Calculated properties

formula, space group, case, theory, remark, theoretical energy band gap [eV], experiment
K2PbSn2Se4, No. 12, -, QSGW, -, 1.6, -
YScCu (110) surface, No. 107, 11.7 Å film, HSE, -, 0.0, -
Pb2SnSTe2, No. 8, -, HSE, -, 0.9, -
HfTi2VO8 (010) surface, No. 71, 9.8 Å film, HISS, "doubtful: the run may have ended in a false, metastable or unconverged electronic or spin state", 0.0, -
Au3InSbBi (010) surface, No. 11, 8.2 Å film, AM05, -, 0.0, -
Ba4Mg3Ag (110) surface, No. 123, 8.9 Å film, HISS, -, 0.0, -
La6InSn2, P-62m, -, HSE, -, 0.0, -
cubic pyrochlore Pb2Ta2O7, -, -, r²SCAN, -, 1.8, -
NaLuSe2, No. 166, -, HSEsol, -, 2.7, -
SrRh2Zn (10-10) surface, No. 166, 7.6 Å film, r²SCAN, -, 0.0, -
CsKTe, P4/nmm, -, SOGGA11, doubtful: it relaxed to a cell whose proportions differ from the given one's by over 8%, 2.7, -
SrPdF6, No. 166, -, PBEsol+DMFT, -, 3.1, -
DyOCl, P4/nmm, -, HSE, -, 5.1, "optical gap 5.72 eV (tetragonal PbFCl-type, powder, diffuse reflectance spectroscopy)"
Mg2Al2Se3Te2, P-3m1, -, HSE06+D3, -, 2.6, -
RbGaP, C2/m, "(010) surface, 4.0 Å film", N12-SX, -, 1.1, -
MgAgZn2 (100) surface, No. 119, 6.1 Å film, GGA-PBEsol, -, 0.0, -